DFT results

r²SCAN+rVV10 predicts that Rb2Y2HfSe6 (space group C2/m) has a field gradient Vzz (Hf) of 1.68 ×10²¹ V/m², a field gradient's asymmetry (Hf) of 0.89, a quadrupole coupling size (Hf) of 137 MHz and a highest NQR line (Hf) of 26.8 MHz. r²SCAN+rVV10 gives Cs2GeCl5F (space group I4mm) a field gradient Vzz (Cs) of 3.90 ×10²¹ V/m², a field gradient's asymmetry (Cs) of 0.13, a quadrupole coupling size (Cs) of 0.324 MHz, a highest NQR line (Cs) of 0.069 MHz, a field gradient Vzz (Ge) of -2.71 ×10²¹ V/m² and a field gradient's asymmetry (Ge) of 0.00. r²SCAN gives melilite-type Na2LiBe2F7 a field gradient Vzz (Na) of -0.71 ×10²¹ V/m², a field gradient's asymmetry (Na) of 0.40, a quadrupole coupling size (Na) of 1.79 MHz, a highest NQR line (Na) of 0.916 MHz, a field gradient Vzz (Li) of 0.029 ×10²¹ V/m² and a field gradient's asymmetry (Li) of 0.00. r²SCAN predicts that Hf3Ti2Sb3 (space group P63/mcm) has a field gradient Vzz (Hf) of -2.37 ×10²¹ V/m², a field gradient's asymmetry (Hf) of 0.15, a quadrupole coupling size (Hf) of 193 MHz, a highest NQR line (Hf) of 41.3 MHz, a field gradient Vzz (Ti) of -3.15 ×10²¹ V/m² and a field gradient's asymmetry (Ti) of 0.00. r²SCAN predicts that Y2MnC2 (space group C2/m) has a field gradient Vzz (Mn) of -11.3 ×10²¹ V/m², a field gradient's asymmetry (Mn) of 0.35, a quadrupole coupling size (Mn) of 90.2 MHz and a highest NQR line (Mn) of 26.4 MHz. r²SCAN predicts that K3CmSb2O6 (space group P-3m1) has a field gradient Vzz (Sb) of -31.4 ×10²¹ V/m², a field gradient's asymmetry (Sb) of 0.00, a quadrupole coupling size (Sb) of 413 MHz, a highest NQR line (Sb) of 124 MHz, a field gradient Vzz (O) of 7.55 ×10²¹ V/m² and a field gradient's asymmetry (O) of 0.17. r²SCAN predicts that LiNbO3 (space group Pbcm) has a field gradient Vzz (Nb) of 2.62 ×10²¹ V/m², a field gradient's asymmetry (Nb) of 0.53, a quadrupole coupling size (Nb) of 20.3 MHz and a highest NQR line (Nb) of 3.30 MHz. In the lab, LiNbO3 (R3c) shows a quadrupole coupling of 22.02 MHz (for Nb, for ⁹³Nb). r²SCAN+U gives KFeHBP2O9 (space group P-1) a field gradient Vzz (H) of 4.22 ×10²¹ V/m², a field gradient's asymmetry (H) of 0.11, a quadrupole coupling size (H) of 0.292 MHz, a highest NQR line (H) of 0.227 MHz, a field gradient Vzz (B) of 0.31 ×10²¹ V/m² and a field gradient's asymmetry (B) of 0.49. r²SCAN gives YGa2Si (space group P4/mmm) a field gradient Vzz (Y) of 1.69 ×10²¹ V/m², a field gradient's asymmetry (Y) of 0.00, a field gradient Vzz (Ga) of 5.70 ×10²¹ V/m², a field gradient's asymmetry (Ga) of 0.46, a quadrupole coupling size (Ga) of 23.6 MHz and a highest NQR line (Ga) of 12.2 MHz. r²SCAN+U gives BaLaNiNbO6 (space group P1) a field gradient Vzz (Nb) of -0.82 ×10²¹ V/m², a field gradient's asymmetry (Nb) of 0.83, a quadrupole coupling size (Nb) of 6.38 MHz and a highest NQR line (Nb) of 1.00 MHz. r²SCAN+rVV10 gives Tl2TbBiSe4 (space group P2/m) a field gradient Vzz (Bi) of 5.89 ×10²¹ V/m², a field gradient's asymmetry (Bi) of 0.47, a quadrupole coupling size (Bi) of 60.1 MHz and a highest NQR line (Bi) of 9.84 MHz. r²SCAN predicts that MnAlCr4S8 (space group F-43m) has a field gradient Vzz (Mn) of 0.00 ×10²¹ V/m², a field gradient Vzz (Al) of 0.00 ×10²¹ V/m², a field gradient Vzz (Cr) of -0.53 ×10²¹ V/m², a field gradient's asymmetry (Cr) of 0.00, a quadrupole coupling size (Cr) of 1.91 MHz and a highest NQR line (Cr) of 0.956 MHz. r²SCAN gives La2Mn2Cu15 (space group R-3m) a field gradient Vzz (La) of 3.51 ×10²¹ V/m², a field gradient's asymmetry (La) of 0.00, a quadrupole coupling size (La) of 17.5 MHz, a highest NQR line (La) of 3.74 MHz, a field gradient Vzz (Mn) of 3.97 ×10²¹ V/m² and a field gradient's asymmetry (Mn) of 0.00. r²SCAN predicts that MnIn12 (space group Im-3) has a field gradient Vzz (Mn) of 0.00 ×10²¹ V/m², a field gradient Vzz (In) of 3.65 ×10²¹ V/m², a field gradient's asymmetry (In) of 0.69, a quadrupole coupling size (In) of 68.1 MHz and a highest NQR line (In) of 10.9 MHz. r²SCAN+rVV10 predicts that C9H14ClNO6 (space group C2/c) has a field gradient Vzz (N) of 2.48 ×10²¹ V/m², a field gradient's asymmetry (N) of 0.36, a quadrupole coupling size (N) of 1.23 MHz, a highest NQR line (N) of 1.03 MHz, a field gradient Vzz (Cl) of -3.71 ×10²¹ V/m² and a field gradient's asymmetry (Cl) of 0.68. r²SCAN gives AgReO4 (space group I41/a) a field gradient Vzz (Ag) of -2.45 ×10²¹ V/m², a field gradient's asymmetry (Ag) of 0.00, a field gradient Vzz (Re) of 5.45 ×10²¹ V/m², a field gradient's asymmetry (Re) of 0.00, a quadrupole coupling size (Re) of 256 MHz and a highest NQR line (Re) of 76.7 MHz. r²SCAN+rVV10 predicts that CaAu2BiSb (space group P21/m) has a field gradient Vzz (Ca) of 1.12 ×10²¹ V/m², a field gradient's asymmetry (Ca) of 0.69, a quadrupole coupling size (Ca) of 1.11 MHz, a highest NQR line (Ca) of 0.225 MHz, a field gradient Vzz (Bi) of -36.7 ×10²¹ V/m² and a field gradient's asymmetry (Bi) of 0.33. r²SCAN predicts that Co4Ni5 (space group I4/mmm) has a field gradient Vzz (Co) of 1.38 ×10²¹ V/m², a field gradient's asymmetry (Co) of 0.21, a quadrupole coupling size (Co) of 14.0 MHz and a highest NQR line (Co) of 2.98 MHz. r²SCAN+rVV10 gives Cs6SI2Cl2 (space group C2/m) a field gradient Vzz (S) of 0.71 ×10²¹ V/m², a field gradient's asymmetry (S) of 0.35, a quadrupole coupling size (S) of 1.19 MHz, a highest NQR line (S) of 0.607 MHz, a field gradient Vzz (I) of -0.86 ×10²¹ V/m² and a field gradient's asymmetry (I) of 0.42. r²SCAN predicts that CuPu3S6 (space group Cmc21) has a field gradient Vzz (Cu) of -1.24 ×10²¹ V/m², a field gradient's asymmetry (Cu) of 0.16, a quadrupole coupling size (Cu) of 6.60 MHz and a highest NQR line (Cu) of 3.32 MHz. r²SCAN predicts that ordered Zr0.5Ti2.5Nb (space group Fmm2) has a field gradient Vzz (Zr) of -6.40 ×10²¹ V/m², a field gradient's asymmetry (Zr) of 0.74, a quadrupole coupling size (Zr) of 27.3 MHz, a highest NQR line (Zr) of 7.52 MHz, a field gradient Vzz (Nb) of 6.02 ×10²¹ V/m² and a field gradient's asymmetry (Nb) of 0.15. r²SCAN gives ilmenite-type AgSbO3 a field gradient Vzz (Ag) of -0.15 ×10²¹ V/m², a field gradient's asymmetry (Ag) of 0.00, a field gradient Vzz (Sb) of 3.93 ×10²¹ V/m², a field gradient's asymmetry (Sb) of 0.00, a quadrupole coupling size (Sb) of 51.6 MHz and a highest NQR line (Sb) of 15.5 MHz. r²SCAN gives BaPd5 (space group P6/mmm) a field gradient Vzz (Ba) of 7.43 ×10²¹ V/m², a field gradient's asymmetry (Ba) of 0.00, a quadrupole coupling size (Ba) of 42.4 MHz and a highest NQR line (Ba) of 21.2 MHz. r²SCAN gives In3HfF7 (space group Cm) a field gradient Vzz (Hf) of 4.50 ×10²¹ V/m², a field gradient's asymmetry (Hf) of 0.98, a quadrupole coupling size (Hf) of 366 MHz and a highest NQR line (Hf) of 70.4 MHz.